formula  space group  system  functional  remark  result  observed
trigonal VNbTaN3  P3m1  -  PBEsol  -  density of states N(E) averaged over approximately EF ± 0.4 eV 0.307 states/eV per atom  -
VF2  P42/mnm  -  WC  -  cell volume per atom 12.1 A^3/atom  volume = 12.44 Å³/atom (diffraction)
orthorhombic Zn2NbZr  Amm2  -  r2SCAN  -  cell volume per atom 17.5 A^3/atom  -
CsCaI2Br  Pmmm  -  HSE06@PBE  -  calculated electronic band gap 4.77 eV  -
hexagonal thallium monoselenide  P63/mmc  initial structure: NiAs type  LDA  -  density of states N(E) averaged over approximately EF ± 0.2 eV 0.304 states/eV per atom; total energy with respect to the I4/mcm structure -7.09 meV per atom  -
B2 NiAl  Pm-3m  -0.8% biaxial strain in the (110) plane  PBE  -  density of states N(E) averaged over approximately EF ± 0.2 eV 0.411 states/eV per atom; average vF 7.356 10⁵ m/s; strain energy 1.410 meV per atom; average in-plane stress (σxx + σyy)/2 (tensile > 0) -2.608 GPa  -
NbMoSi4  Cmme  -  LDA  -  density of states N(E) averaged over approximately EF ± 0.4 eV 0.279 states/eV per atom  -
C15 Pt2Na  -  -  LDA  doubtful: it includes the strain energy of another functional's geometry  enthalpy of formation -0.27 eV per atom  -